Computed values

DFT (r2SCAN) gives SrPbSO<sub>6</sub> [P312, trigonal] a volume of 13 Å³ per atom.

DFT (PBEsol) predicts that ordered Mg<sub>0.5</sub>Zn<sub>0.5</sub>S [Pmmn, orthorhombic] has a volume of 17 Å³ per atom.

DFT (PBEsol) predicts that TiRhAl2 [I4/mmm] (at 4.5 GPa) has a volume of 14 Å³ per atom.

PET-OMat-S (machine-learned potential) gives La3AuGa2 [P4/mmm] a volume of 27 Å³ per atom.

DFT (r2SCAN) gives ordered Ta<sub>0.5</sub>Nb<sub>0.5</sub>Pd [P4mm, tetragonal] a volume of 16 Å³ per atom.

DFT (PBEsol) predicts that CaAgSb [P63mc] has a volume of 24 Å³ per atom. Measurements on CaAgSb (Pnma) find a volume of 24.75 Å³/atom (diffraction).

DFT (r2SCAN) predicts that ordered K<sub>1.5</sub>Na<sub>0.5</sub>Te [P-4m2, tetragonal] has a volume of 42 Å³ per atom.

DFT (r2SCAN) gives TiCu<sub>2</sub>Pt<sub>2</sub> [I4/mmm, tetragonal] a volume of 14 Å³ per atom.